compound; symmetry; case; method; remark; result; measured
CdZn₅SSe₅; #6; at the lattice parameters of MgZn₅SSe₅; DFT-HSE06; -; calculated smallest valence-to-conduction band gap at the same k-point 2.355 eV; -
InCuTe₂; #113; at the lattice parameters of ScCuTe₂; DFT-HSE06; -; "density of states within about 0.4 eV of the Fermi energy 0.320 states/eV per atom; highest zone-center phonon frequency of the computed cell 167.4 1/cm"; -
PbCd3Se3S; Cm; -; DFT-r2SCAN; -; static k value 10.9; -
LaCoO3; R-3c; -; DFT-PBEsol; -; cell volume per atom 10.8 Å3/atom; LaCoO3 (Pm-3m): volume 11.15 Å³/atom (diffraction)
Ta2NiAl3; P63/mmc; -; WC; -; density of states within about 0.4 eV of the Fermi energy 0.455 states/eV per atom; -
CdMg2S2Se; R3m; -; DFT-r2SCAN; -; heat of formation -1.33 eV atom⁻¹; -
SrCaSn₂Te₃S; #6; -; PET-OMat-S (machine-learned potential); -; cell volume per atom 33.3 Å3/atom; -
B8 AlP; -; under 2 GPa; DFT-HSE06; -; softest optical mode frequency at q = 0 (negative if unstable) 193.2 1/cm; -
MgAl2TiO6; R3; -1.2% uniaxial strain along [0001]; DFT-r2SCAN; -; softest optical mode frequency at q = 0 (negative if unstable) 254.5 1/cm; -
CoSi; #62; -; DFT (LDA); -; density of states within about 0.2 eV of the Fermi energy 0.565 states/eV per atom; -
Mo₃NbN₄; #139; -; DFT-PBEsol; -; heat of formation -0.46 eV atom⁻¹; -
CsOsF₆; #148; uniaxial [1-100] strain of +1.5%; r2SCAN+D3(BJ)-ATM; -; net magnetization 0.38 Bohr magnetons per atom; -
titanite-type CaGe₂O₅; #15; uniaxial [010] strain of -2%; DFT-r2SCAN; -; static k value 11.1; unstrained CaGe2O5 (phase not stated): static permittivity 10.9 (ceramic, at 10 GHz)
Pd₆GeSi₂; #189; -; optB86b-vdW+SOC; -; calculated band-gap energy 0.00 eV; -
Hg₅SSeTe₃; #160; uniaxial [0001] strain of +1%; SOGGA; -; calculated band-gap energy 0.00 eV; -
CaIrGaZn; #160; -; optB88-vdW; -; heat of formation -0.45 eV atom⁻¹; -
LaIBr₂; #36; -; HSE06+D3(BJ); -; heat of formation -2.35 eV atom⁻¹; -
TaNb₅As₂P₄; #44; -2% (001) biaxial strain; PET-OMAD-S (machine-learned potential); -; cell volume per atom 15.8 Å3/atom; -
Sc₂Pt₂Ni₂ZnIn; #115; -; r2SCAN+rVV10; -; density of states within about 0.4 eV of the Fermi energy 0.566 states/eV per atom; -
Ti3Zn2Ga; P-3m1; -; PET-OMat-S (machine-learned potential); doubtful: the cell is unstable against strain in DFT; bulk modulus K 113 GPa; -
HfPtNiSi2; I-4m2; -; DFT-HSE06; -; "density of states within about 0.2 eV of the Fermi energy 0.445 states/eV per atom; C11 -364.7 GPa; C12 728.8 GPa; C13 185.3 GPa; C33 306.6 GPa; C44 78.25 GPa"; -
Mn₃Co; #221; -; DFT-HSE06; doubtful; density of states within about 0.4 eV of the Fermi energy 0.739 states/eV per atom; -
Ti₂TaLi; #123; at the lattice parameters of Ti₂TaZn; DFT-PBEsol; -; "average nearest-neighbour interatomic distance 2.737 Å; average distance from the Li site to its 14 nearest neighbors 2.953 Å"; -
CaAg₂; #74; +1.5% (010) biaxial strain; DFT-r2SCAN; -; "lattice parameter along the a axis 4.748 Å; unit-cell parameter b 7.181 Å; unit-cell edge length c 8.235 Å; theoretical density 6.051 g/cc; average nearest-neighbour interatomic distance 2.923 Å; shortest Ag nearest-neighbour distance 2.772 Å"; CaAg2 (Imma): a = 4.68, b = 7.26, c = 8.14 Å (diffraction, on the paper's own axes)